Simulation summary

SevenNet-l3i5 (machine-learned potential) run on GeSiV6 in No. 200, -1.2% uniaxial deformation along [001] finished: cell volume per atom = 13.3 Å³ per atom
rigid-ion Morse (force field) run on MgO2Zn in No. 166, -3% uniaxial deformation along [0001] finished: energy difference ΔE with respect to the unstrained lattice = 7.314 meV atom⁻¹, applied uniaxial stress (σ > 0 for tension) = -8.242 GPa
r²SCAN run on CdGeIn2O6 in No. 187, under 10 GPa pressure finished: (V − V_0)/V_0 = -6.380 %
PBE run on Cl4Li2Mn in No. 69, biaxially strained by +3% in the (001) plane finished: magnetic moment = 0.00 μB per atom
r2SCAN+rVV10 run on WMoTe4 in P-6m2, at 6 GPa finished: lowest optical-branch frequency at the BZ center (negative for an imaginary mode) = 37.27 cm^-1
LDA run on Hg2SeTe in R-3m finished: ΔE_f = -0.10 eV/atom
HSE06@PBE run on BiO4Ta in No. 65 finished: theoretical E_g^dir = 3.241 eV; vs measured: BiO4Ta (P-1): band gap 3.06 eV (powder, UV-vis diffuse reflectance)
PBE+D3(BJ) run on In2AlAs3 in P3m1 finished: cell volume per atom = 26.6 Å³ per atom
PW91 run on Bi2FeAlO6 in R3, +2% uniaxial strain along [0001] finished: highest spin magnetic moment among all atomic sites = 3.883 μ_B
r²SCAN run on Al5W in No. 182, -0.8% uniaxial deformation along [0001] finished: unit-cell edge length a = 4.872 Å, length of lattice vector c = 8.755 Å, mass per unit volume = 5.881 g/cm3, ⟨d_NN⟩ = 2.723 Å, minimum first-shell distance around Al = 2.720 Å, maximum first-shell bond length around aluminum = 2.843 Å; vs measured: unstrained Al5W (δ, hexagonal, P63): density 5.71 g/cm³ (X-ray)
GW (G₀W₀@PBE) run on HfO4Zr in No. 119 finished: theoretical E_g^dir = 6.056 eV
PBE run on GaAlNAs in P3m1, -1% biaxial strain in the (0001) plane finished: cell volume per atom = 16.7 Å³ per atom
MACE-MPA-0 (machine-learned potential) run on Mn in Im-3m (remark: not the ground state) finished: cell volume per atom = 11.0 Å³ per atom; vs measured: Mn (I-43m): volume 12.21 Å³/atom (298 K, diffraction)
Tersoff (force field) run on lonsdaleite Ge, lonsdaleite-type starting structure finished: B_0 = 76 GPa; vs measured: Ge (diamond, Fd-3m): bulk modulus 75 GPa (single crystal, adiabatic)
r²SCAN run on Cd4TeSe2S in P-42m finished: cell volume per atom = 29.5 Å³ per atom
GW (G₀W₀@PBEsol) run on AlN2Y in No. 160 finished: theoretical VBM–CBM gap = 2.64 eV
PET-OMat-S (machine-learned potential) run on orthorhombic perovskite NbO3Rb, +2.4% uniaxial deformation along [001] finished: energy difference ΔE with respect to the unstrained lattice = 1.336 meV atom⁻¹, applied uniaxial stress (σ > 0 for tension) = 1.083 GPa
r²SCAN run on L12 AgPt3 in Pm-3m finished: electronic DOS in a window of about ±0.2 eV centered on the Fermi energy = 0.903 states/eV per atom
LDA run on MgO10Sn4Zn in No. 38 finished: ΔE_f = -2.08 eV/atom
LDA run on FeMnNiPt in No. 65, under 1.5 GPa pressure (remark: doubtful) finished: electronic DOS in a window of about ±0.2 eV centered on the Fermi energy = 1.288 states/eV per atom
r²SCAN run on Ca3Hf3Cd2C2 in P-4m2, +1.5% biaxial strain in the (001) plane finished: strain component in the direction normal to (001) = -1.158 %
vdW-DF run on cubic perovskite CaSnO3 in Pm-3m finished: cell volume per atom = 14.1 Å³ per atom; vs measured: volume 12.28 Å³/atom (diffraction)
PBE0@PBE run on hexagonal La2O3, strained +4.5% in shear between [1-100] and [11-20] finished: theoretical E_g^dir = 6.584 eV; vs measured: La2O3 (C-form, Ia-3): optical gap 5.6 eV (film, onset of strong absorption, UV absorption edge)
PBEsol run on GeS2, 2D sheet, uniaxial strain ε_yy = -1.5%, y in-plane and ⊥ shortest lattice vector finished: energy difference ΔE with respect to the unstrained lattice = 2.738 meV atom⁻¹, uniaxial stress as force per unit width (positive for tension) = -1.280 N/m